[PET-OMat-S+D3(BJ) (machine-learned potential)] Ca4AsPO [I4mm]: elastic constant C44 = 41.13 GPa, Poisson's ratio (Voigt–Reuss–Hill average) = 0.212, polycrystalline longitudinal elastic wave velocity v_l = 6.326 km s⁻¹, aggregate shear-wave velocity V_S = 3.826 km s⁻¹, θ_D from elastic constants = 451.7 K
[r2SCAN meta-GGA] L12 Fe3Pt [Pm-3m], -1.2% biaxial strain in the (110) plane: ρ = 11.44 g cm⁻³, mean nearest-neighbour distance = 2.616 Å, minimum distance from Pt to its nearest neighbors = 2.616 Å, distance from Pt to its farthest first-shell neighbor = 2.718 Å, strain component in the direction normal to (110) = 2.662 %
[EAM (force field)] MoCo3 [Pm-3m]: lowest Γ-point phonon frequency excluding acoustic modes (imaginary reported as negative) = 173.9 cm-1
[r2SCAN meta-GGA] Ruddlesden-Popper Ba2SnO4 [I4/mmm], +1.6% biaxial strain in the (001) plane: mean atomic volume = 16.8 Å^3/atom; vs measured: unstrained Ba2SnO4 (I4/mmm): volume 16.17 Å³/atom (diffraction)